Simulation summary

monoclinic InAlSe₂ (C2/c, No. 15) by HSE06 -> calculated band gap 0.57 eV
Ga2AlAs3 (Cc) by HSE06 -> calculated band gap 1.86 eV
tetragonal BaThZr₂ON₄ (P4/mmm, No. 123) by HSE06 -> calculated band gap 1.19 eV
trigonal Sc₄N (P-3m1, No. 164) by r2SCAN -> calculated band gap 0.00 eV
Cu3AsS4 (I-42m) by HSE06 -> calculated band gap 0.73 eV; vs lab value: band gap = 1.2 eV
trigonal AlSiP (P3m1, No. 156) by HSE06 -> calculated band gap 1.64 eV
MgZr2NbO3N3 (R3) by r2SCAN -> calculated band gap 2.91 eV
rhombohedral Ba₂V₃(PF₆)F₁₈ (R3, No. 146), no spin by HSE06 -> calculated band gap 5.05 eV